Task: estimate the HSE result for AcOF (R3̄m).
Answer: calculated bandgap energy 5.3 eV

Task: estimate the r²SCAN result for delafossite-type NbCuN₂.
Answer: ΔEf -0.6 eV/atom

Task: estimate the r²SCAN result for the (010) surface of Ta₃Hf₂Cd₄Mg₄La₃O₂₄ (P1) (remark: may be polar).
Answer: surface energy 1.3 J/m2

Task: estimate the r2SCAN+rVV10 result for CdKCl₃ (Pnma).
Answer: bulk modulus K 27 GPa

Q: What does r²SCAN give for the (012) surface of Zn₃La₃As₃N₂ (Pmmn) (remark: on (012), C next to La, H to N)?
A: The r²SCAN co-adsorption energy of adjacent CH₄ fragments is -0.85 eV.

Task: estimate the r²SCAN result for Ta₂CaO₆ (P3̄1m).
Answer: D_calc 6.91 g/cc, energy above the convex hull of competing phases 46 meV per atom and E_coh 7.14 eV/atom

Task: estimate the r²SCAN result for Cu₂Pt₄NiCo₂ (P3̄m1).
Answer: largest atomic magnetic moment 2.15 μB, μ_0M_s 0.00 T, magnitude of the spin polarisation of the Fermi-level density of states 0.00 % and ferromagnetic stabilization energy relative to the lowest competing magnetic order -9 meV per magnetic atom

Task: estimate the DFT-LDA result for the (011̄2) surface of RuCuO₂ (R3̄m).
Answer: WF 4.4 eV

Q: What does r²SCAN give for MgAlTaWN4 (Pmn21)?
A: The volume is 10 Å³/atom.

Q: What does r²SCAN give for Au₂Sc (I4/mmm)?
A: The net spin moment is 0.0 μB/atom.

Q: What does r²SCAN give for CsKGa2O(BO3)2 (C2221)?
A: The ΔEf is -2.3 eV/atom.

Task: estimate the r2SCAN+D4 result for the (101) surface of HgBiO₂Cl (P2₁/m).
Answer: surface energy 0.4 J/m2

Q: What does r2SCAN+rVV10 give for Li₃SbO₆H₆Cl₂ (P6₃mc)?
A: The net spin moment is 0.0 μB/atom.

As measured, NbCrO4 (alloy, P42/mnm) has a bulk modulus of 180 GPa.
Q: What does r²SCAN give for NbCrO₄ (P4̄2₁m)?
A: The bulk modulus K is 226 GPa.

Task: estimate the r2SCANh result for Al₂MgSi₃₄C₃₆ (Cm).
Answer: calculated bandgap energy 3.0 eV

Task: estimate the r²SCAN result for ordered Mg₀.₈Zn₀.₂O (I4/m).
Answer: D_calc 4.31 g/cc, energy above the convex hull of competing phases 17 meV per atom and E_coh 4.94 eV/atom

Q: What does RPBE give for the (111) surface of C15 Co₂Nb?
A: The energy of hydrogen adsorption with the revised Perdew–Burke–Ernzerhof (RPBE) functional is -0.76 eV, the energy of nitrogen adsorption with the revised Perdew–Burke–Ernzerhof (RPBE) functional is -1.60 eV and the RPBE adsorption energy of H relative to that of N is 0.84 eV.

Task: estimate the r²SCAN result for IrInO₄ (P2₁/c).
Answer: largest atomic magnetic moment 0.58 μB, μ_0M_s 0.00 T, magnitude of the spin polarisation of the Fermi-level density of states 0.00 % and ferromagnetic stabilization energy relative to the lowest competing magnetic order -66 meV per magnetic atom

Q: What does r²SCAN give for the (010) surface of BeAgNaSiS₄ (Pc)?
A: The surface energy is 0.3 J/m2.

Task: estimate the r²SCAN result for PtHgS₂ (P2₁/c).
Answer: D_calc 9.03 g/cc, energy above the convex hull of competing phases 15 meV per atom and E_coh 3.39 eV/atom

Task: estimate the r²SCAN result for Pt19Ag6Au5B4 (P1) (remark: with spin-orbit coupling).
Answer: energy above the convex hull of competing phases 52 meV per atom

Q: What does r²SCAN give for Os₃Te₂Se₆ (R3̄)?
A: The D_calc is 8.96 g/cc, the energy above the convex hull of competing phases is 94 meV per atom, the E_coh is 4.13 eV/atom and the density of states at the Fermi level is 0.50 per eV per atom.

Q: What does r²SCAN give for iota-phase Ce₇O₁₂?
A: The D_calc is 6.57 g/cc, the energy above the convex hull of competing phases is -22 meV per atom, the E_coh is 7.01 eV/atom and the density of states at the Fermi level is 1.57 per eV per atom.

Task: estimate the r2SCAN+rVV10 result for Zr₂Te (P4/nmm).
Answer: volume 24 Å³/atom

Task: estimate the r2SCAN+rVV10 result for PuO₆S (P2₁/c) (remark: the magnetic order is undecided).
Answer: largest atomic magnetic moment 1.62 μB, μ_0M_s 0.20 T and ferromagnetic stabilization energy relative to the lowest competing magnetic order 0.0 meV per magnetic atom

Q: What does r2SCAN+U give for the (001) surface of Pd₇AgO₁₂ (P2/m) (remark: may be polar)?
A: The surface energy is 1.0 J/m2.

Q: What does r2SCAN+rVV10 give for NiMg₂S₂O₆F₈ (C2/m)?
A: The largest atomic magnetic moment is 0.99 μB and the μ_0M_s is 0.00 T.

Task: estimate the r²SCAN result for the (001) surface of MoTe₂ (Pmn2₁) (slab: large).
Answer: energy of oxygen adsorption with the regularized-restored SCAN (r²SCAN) functional 2.19 eV, *OOH adsorption energy ΔE from r2SCAN 4.37 eV and ΔE(O*) − ΔE(OOH*) computed with r2SCAN -2.17 eV

Q: What does r²SCAN give for Pd₃Rb₂Se₄ (Fmmm)?
A: The calculated bandgap energy is 1.0 eV.

Task: estimate the DFT-LDA result for the (202̄5) surface of ReW₃Zr₂ (R3̄m).
Answer: surface energy 3.4 J/m2

Task: estimate the r²SCAN result for TaK₃O₄ (Pnma).
Answer: net spin moment 0.0 μB/atom

Q: What does PBE0 give for AcLaNa₂O₂N₂H₂ (C2/m)?
A: The ΔEf is -1.5 eV/atom.